Computed values

3C-SiC (space group F-43m) (-2.4% uniaxial strain along [001]) was studied in PBEsol (remark: without LO-TO splitting), where its highest Γ-point phonon frequency equals 798 1/cm. Experiment gives unstrained SiC (3C (zinc blende), F-43m) a highest zone-centre phonon of 797.5 cm⁻¹ (292 K, FTIR reflectance). wurtzite CdS (space group P63mc) was studied in PBEsol, where its V/N equals 25 Å³/atom. In the lab, CdS (P63mc) shows a volume of 25.12 Å³/atom (diffraction). Within PBE, Ca2YInTe5 (space group P2_1, No. 4) is found to have an aggregate shear-wave velocity VS of 1.592 km s⁻¹ and a Debye characteristic temperature from elastic data of 165.6 K. Within GFN1-xTB (tight binding), Ga3NO3 (space group R-3m) (+2% uniaxial strain along [11-20]) is found to have a V/N of 11 Å³/atom. Ba3NiRuO6 (space group C2/c, No. 15) was studied in r2SCAN, where its net magnetic moment μ equals 0.0 μ_B/atom. Within LDA, SrBiFeMnO6 (space group R3, No. 146) (-4.5% uniaxial strain along [0001], other dimensions held) is found to have a net magnetic moment μ of 0.8 μ_B/atom. Within PET-OMat-S (machine-learned potential), MgZn2O3 (space group Cmc2_1, No. 36) (+1.6% uniaxial strain along [010]) is found to have an energy difference ΔE with respect to the unstrained lattice of 1.255 meV per atom and a σ (uniaxial, tension positive) of 2.046 GPa. Within LDA, GeSi7C8 (space group P3m1, No. 156) is found to have a static dielectric constant κ of 10. Within AM05, TaCoCr (space group P3m1, No. 156) (remark: doubtful: it includes the strain energy of another functional's geometry) is found to have a formation enthalpy of 0.2 eV/atom. Within PBE, Fe8Co7Ni (space group P4/mmm, No. 123) (-3% biaxial strain in the (001) plane, other dimensions held) is found to have a theoretical bandgap of 0.0 eV. Within PW91, Zn4SnSeTe4 (space group P4mm, No. 99) is found to have a density of electronic states g(E) within roughly 0.2 eV on either side of the Fermi level of 0.337 states/eV per atom. Within r2SCAN, Hf4CN3 (space group C2/m, No. 12) (C2/m order with 46% unlike pairs) is found to have a density of electronic states g(E) within roughly 0.4 eV on either side of the Fermi level of 0.236 states/eV per atom.